| crystal | symmetry | case | functional | volume [Å3/atom] | observed |
|---|---|---|---|---|---|
| LaScAl4 | F-43m | 1 + 1 superlattice | r2SCAN meta-GGA | 20 | - |
| Ni6SnSb | Fm-3m, #225 | 1 + 1 superlattice | r2SCAN meta-GGA | 13 | - |
| Mg2PN3 | Cmc21 | - | r2SCAN meta-GGA | 11 | volume = 10.87 Å³/atom (diffraction) |
| Pd4Al3Ga3 | P2/m, #10 | 1 + 1 superlattice | DFT (PBEsol) | 16 | - |
| CoPdNi6Ge4 | P4mm, #99 | 2 + 2 superlattice | PET-OMat-S (machine-learned potential) | 13 | - |
| BaSrO2 | P-3m1, #164 | 2 + 2 superlattice | DFT (PBEsol) | 18 | - |
| CdHgTe2 | P4/mmm | 1 + 1 superlattice | DFT (PBEsol) | 27 | - |
| In8TeSeS2 | Pmm2, #25 | 1 + 1 superlattice | DFT (PBEsol) | 26 | - |
| YLuLa6O2 | Pmma, #51 | 2 + 2 superlattice | DFT (PBEsol) | 26 | - |
| AuSF | C2/m, #12 | - | rVV10 | 19 | - |
| SiGeO4 | P222_1, #17 | 4 + 4 superlattice | PET-MAD-S 1.6 (machine-learned potential) | 15 | - |
| CuIrAl4 | Pmmn | 2 + 2 superlattice | DFT (PBEsol) | 16 | - |